Calculated properties

compound, symmetry, system, observed, method, remark, maximum zone-center phonon frequency (no LO-TO splitting) [cm⁻¹]
In2 S1 Se1, P-3m1, -1.5% (0001) biaxial strain, -, PET-OMAD-S+D3(BJ) (machine-learned potential), without LO-TO splitting, 298
Bi1 S4 Sb1 Sn1, R3m, -, -, rVV10, without LO-TO splitting, 250
H3 O9 P3 Sc2, P6_3/m, "+3.6% biaxial strain parallel to (0001), zero out-of-plane strain", -, DFT-PBE, without LO-TO splitting, 2415
Ba1 N3 Sn1, Pm-3m, under 1.5 GPa pressure, -, PET-MAD-S 1.6 (machine-learned potential), without LO-TO splitting, 670
Ca4 Se1 Te3, Pm-3m, -, -, DFT-PBEsol, without LO-TO splitting, 190
Ge1 Hf8 Si7, C2/m, -, -, PET-MAD-S 1.6 (machine-learned potential), doubtful: it relaxed to a cell whose proportions differ from the given one's by over 8%; without LO-TO splitting, 367
Al1 Tc2, I4/mmm, uniaxial [001] strain of -0.75%, -, DFT-r2SCAN, without LO-TO splitting, 351
AgI-IV, -, -, "AgI (P63mc): highest zone-centre phonon 112 cm⁻¹ (nanostructure, Raman scattering)", r2SCAN+D3(BJ), without LO-TO splitting, 122
Rh2 Si2 Th1, I4/mmm, "+2.4% biaxial strain parallel to (100), zero out-of-plane strain", -, PET-OMat-S (machine-learned potential), without LO-TO splitting, 335
Mo1 S2 Se2 W1, P-6m2, -1% (0001) biaxial strain, -, PBE+D3(BJ), without LO-TO splitting, 460
Pb2 Se1 Te1, R-3m, -, -, DFT-PBE, without LO-TO splitting, 118
Ga2PSb, P3m1, on the lattice of Ga2AsSb, -, DFT-PBE, without LO-TO splitting, 302
As1 In5 P4, I-4, -, -, GFN1-xTB (tight binding), without LO-TO splitting, 348
Ca1 O6 Sn2 Sr1, I-42m, -, -, rigid-ion Morse (force field), without LO-TO splitting, 862
Al1 Co4 Ta1, F-43m, -, -, MACE-MPA-0 (machine-learned potential), without LO-TO splitting, 364
tetragonal MgF2, -, "-3.6% biaxial strain parallel to (001), zero out-of-plane strain", unstrained MgF2 (P42/mnm): highest zone-centre phonon 515 cm⁻¹ (polarized Raman scattering at room temperature), DFT-PBEsol, without LO-TO splitting, 572
O2 Ti1, P4_2/nmc, at the lattice parameters of HfO2, "unstrained O2 Ti1 (rutile, P42/mnm): highest zone-centre phonon 826 cm⁻¹ (single crystal, B2g mode)", PET-MAD-S 1.6+D3(BJ) (machine-learned potential), without LO-TO splitting, 587
Ga1 O4 P1, I-4, -, -, DFT-PBE, without LO-TO splitting, 1011
Ni1 Si1, Pmmn, under 8 GPa pressure, "Ni1 Si1 (Pnma): highest zone-centre phonon 398 cm⁻¹ (film, Raman scattering at room temperature)", DFT-PBEsol, without LO-TO splitting, 448
α-Zr, P6_3/mmc, under +2.25% shear between [0001] and [1-100], -, CHGNet 0.3.0 (machine-learned potential), without LO-TO splitting, 120
Al2 Ir1, Fm-3m, -, -, DFT-r2SCAN, without LO-TO splitting, 327
Cd1 Mg1 Se4 Zn2, P3m1, -, -, SevenNet-l3i5 (machine-learned potential), without LO-TO splitting, 283
Al1 In7 P6 Sb2, Pm, -, -, PET-OMat-S (machine-learned potential), without LO-TO splitting, 382
β-PbO2, -, -, highest zone-centre phonon 653 cm⁻¹ (Raman), DFT-r2SCAN, without LO-TO splitting, 638
Al2 Ga1 N4 Y1, P3m1, -, -, DFT (LDA), without LO-TO splitting, 803
Ba1 Br1 I1, F-43m, -, -, MACE-MPA-0+D3(BJ) (machine-learned potential), without LO-TO splitting, 89
Sb2 Te3, -, "isolated sheet, both in-plane lattice constants changed by -2%", -, DFT-PBE, without LO-TO splitting, 177
B2NP, P-6m2, -, -, rVV10, without LO-TO splitting, 1328
CsMoIn2F6, Fm-3m, -, -, MACE-MPA-0 (machine-learned potential), without LO-TO splitting, 475
Al1 N3 Sc1 Y1, I4mm, -, -, MACE-MPA-0 (machine-learned potential), without LO-TO splitting, 686
O6 Pb1 Sr1 Ti2, P4mm, -, -, DFT-r2SCAN, without LO-TO splitting, 788
B8 MgTe, -, "+2% biaxial strain parallel to (10-10), zero out-of-plane strain", -, DFT-PBEsol, without LO-TO splitting, 292